Fe7Al2 [P-3m1], at 3 GPa by rev-vdW-DF2 => density of states within about 0.2 eV of the Fermi level 0.866 states/eV per atom, spin polarisation near the Fermi level -20.36 %, largest spin moment on one atom 2.324 μB
ZrS2Br2 [C2/m], +2% biaxial strain in the (001) plane by r2SCAN+D3(BJ)-ATM => energy relative to the unstrained cell 5.485 meV/atom, mean in-plane stress, positive in tension 1.607 GPa
YScV2O8 [I-4], -0.75% biaxial strain in the (001) plane by DFT-PBEsol => lowest optical phonon at the zone centre (negative if imaginary) 151.6 cm⁻¹, mean electronic relative permittivity 5.598, long-wavelength refractive index (mean over directions) 2.366, birefringence (extraordinary less ordinary index) -0.133
K2 Li2 Se1 Te1 [P4mm, #99], +2.4% uniaxial strain along [110] by hybrid DFT (HSE06) (remark: without LO-TO splitting) => highest zone-center phonon 344 cm⁻¹
Co4 Sc1 Ti1 [F-43m, #216] by PBEsol+DMFT => largest lasting moment of a d shell in the paramagnet 0.231 μB, largest instantaneous moment of a d shell 1.640 μB, mass enhancement of the quasiparticles 1.439
La2 O7 Zr2 [C2/m, #12], on the lattice of Y2Zr2O7 by TASK => computed smallest direct gap 5.908 eV
Ga6As5Sb [P-4m2] by DFT-PBEsol (remark: doubtful) => lattice thermal conductivity along the c axis at 300 K 15.54 W/(m K)
SnSi3 [P-6m2], +1% uniaxial strain along [0001] by DFT (r2SCAN) (remark: without LO-TO splitting) => highest zone-center phonon 459 cm⁻¹
TaTiSb [P4/nmm] by r2SCAN+D3(BJ)-ATM => density of states within about 0.2 eV of the Fermi level 0.647 states/eV per atom
thortveitite-type Sc₂Si₂O₇, +1% uniaxial strain along [001] by DFT-PBEsol (remark: without LO-TO splitting) => highest zone-center phonon 1126 cm⁻¹
Cu1 Sc1 Se2 [I-42d, #122] by PET-OMat-S (machine-learned potential) => elastic constant C44 12.15 GPa, Poisson's ratio (Hill average) 0.422, longitudinal speed of sound in a polycrystal 3.971 km/s, transverse speed of sound in a polycrystal 1.461 km/s, elastic Debye temperature 169.7 K
Br1 H2 I1 Sr2 [P4mm, #99] by PBEsol+D3(BJ) => volume 22 Å³ per atom
Ag3 Ba2 Li1 Y2 [I4mm, #107], -1% uniaxial strain along [001] by DFT-PBEsol => lowest optical phonon at the zone centre (negative if imaginary) 45.57 cm⁻¹
arsenopyrite-type IrN₂, -1.2% biaxial strain in the (010) plane by CHGNet 0.3.0 (machine-learned potential) (remark: doubtful) => lowest optical phonon at the zone centre (negative if imaginary) 74.78 cm⁻¹
BaSr2Mg [P4mm] by PET-OMAD-S (machine-learned potential) (remark: without LO-TO splitting) => highest zone-center phonon 161 cm⁻¹
Se1 Zn1 [R3m, #160] by PET-OMat-S (machine-learned potential) => lowest optical phonon at the zone centre (negative if imaginary) 43.18 cm⁻¹
ZrS2 [R-3m] by r2SCAN+rVV10 (remark: without LO-TO splitting) => highest zone-center phonon 325 cm⁻¹; vs experiment: ZrS2 (1T trigonal (phase I), P-3m1): highest zone-centre phonon 332.7 cm⁻¹ (powder, Raman scattering)
C1 N3 Ta1 W3 [Pmm2, #25] by DFT-PBEsol => density of states within about 0.2 eV of the Fermi level 0.373 states/eV per atom, shear modulus (Hill average) 232.7 GPa, Young's modulus (Hill average) 583.9 GPa, Poisson's ratio (Hill average) 0.255, longitudinal speed of sound in a polycrystal 6.660 km/s, transverse speed of sound in a polycrystal 3.820 km/s
Ca1 N2 Ta1 [R-3m, #166] by DFT (r2SCAN) => volume 12 Å³ per atom
Cd3 S3 Se1 Zn1 [P3m1, #156] by DFT (r2SCAN) => volume 25 Å³ per atom
ordered Mg₀.₂₅Zn₀.₇₅O [P-4m2, #115] by PBEsol0 => computed smallest direct gap 3.536 eV; vs experiment: Mg0.25Zn0.75O (alloy, P63mc): band gap 3.83 eV (film, optical absorption)
Nb2 Zn1 [I4/mmm, #139] by DFT-PBEsol => resistivity times mean free path, ρλ (in the basal plane) 15.55 10⁻¹⁶ Ω m², resistivity times mean free path, ρλ (along c) 7.763 10⁻¹⁶ Ω m², Poisson's ratio (Hill average) 0.322, longitudinal speed of sound in a polycrystal 5.499 km/s, transverse speed of sound in a polycrystal 2.819 km/s, elastic Debye temperature 370.4 K
K2FCl [R-3m] by M06-2X => computed smallest direct gap 8.159 eV
Li1 Rh2 Zr1 [P4/mmm, #123] by SCAN (remark: doubtful: it includes the strain energy of another functional's geometry) => formation energy -0.7 eV per atom
Cr3Co6In2Ga [Immm] by hybrid DFT (HSE06) => magnetic moment 1.8 μB per atom
NiCu2Sn2 [P-6m2], on the lattice of PdCu2Sn2 by r2SCAN+rVV10 => density of states within about 0.2 eV of the Fermi level 0.301 states/eV per atom
InAlWO6 [P-31c], +3% biaxial strain in the (0001) plane, other dimensions held by r2SCAN+D3(BJ)-ATM => static dielectric constant 30
Bi1 Cd1 Li2 Mg1 Sb1 [Pmm2, #25], +1.8% shear strain between [001] and [100] by DFT (r2SCAN) (remark: without LO-TO splitting) => highest zone-center phonon 313 cm⁻¹
K2OsO2Br3Cl [Fmm2] by hybrid DFT (HSE06) => formation energy -1.2 eV per atom
Cu2 S2 Si1 Te2 Zn1 [Fmm2, #42] by DFT (LDA) (remark: doubtful: the gap is so narrow that the bands may be crossed or inverted) => computed band gap 0.0 eV
baddeleyite-type HfO₂, +3% uniaxial strain along [001] by DFT (r2SCAN) => volume 12 Å³ per atom; vs experiment: unstrained HfO2 (P21/c): volume 11.53 Å³/atom (diffraction)
monoclinic AlNbO4 [C2/m], +2% biaxial strain in the (001) plane by DFT (r2SCAN) => lowest optical phonon at the zone centre (negative if imaginary) 109.7 cm⁻¹, mean electronic relative permittivity 3.920, long-wavelength refractive index (mean over directions) 1.980